Benchmark for hcp Ru (P63/mmc)

Density: measured: 12.36 g/cm³ (298 K, X-ray) | calculated: DFT (PBEsol) 12.61 g/cm³; r2SCAN meta-GGA 12.39 g/cm³; DFT-LDA 12.79 g/cm³; DFT (PBE) 12.2 g/cm³; derived from the RPA on the volume (on r2SCAN's orbitals) 12.31 g/cm³
C13: measured: 168.2 GPa (hcp, single crystal, 298 K, adiabatic); 168 GPa (hcp, 300 K) | calculated: r2SCAN+rVV10 193 GPa; BLYP 155 GPa; HSE06 hybrid DFT 199 GPa; OFR2 192 GPa; revPBE+D3 181 GPa; GFN1-xTB (tight binding) 105.5 GPa; SCAN 200 GPa; BEEF-vdW 157 GPa; PBE0 203 GPa; DFT (PBEsol) 192 GPa; DFT-LDA 206 GPa; DFT (PBE) 174.2 GPa; PET-MAD-S 1.6 (machine-learned potential) 137.4 GPa; r2SCAN meta-GGA 188.3 GPa
Volume: measured: 13.55 Å³/atom (diffraction); 13.57 Å³/atom (diffraction) | calculated: r2SCAN meta-GGA 13.55 Å³/atom; HSE06 hybrid DFT 13.22 Å³/atom; DFT (PBEsol) 13.31 Å³/atom; the RPA on the volume (on r2SCAN's orbitals) 13.64 Å³/atom; PBE+rVV10L 13.55 Å³/atom; HSE06+D3 12.82 Å³/atom; r2SCAN+D3(BJ)-ATM 13.42 Å³/atom; DFT (PBE) 13.76 Å³/atom; EAM (force field) 13.58 Å³/atom; vdW-DF3-opt1 13.46 Å³/atom; PBE0 13.2 Å³/atom; PBE+D3 13.44 Å³/atom; AM05 13.23 Å³/atom; CHGNet 0.3.0 (machine-learned potential) 13.96 Å³/atom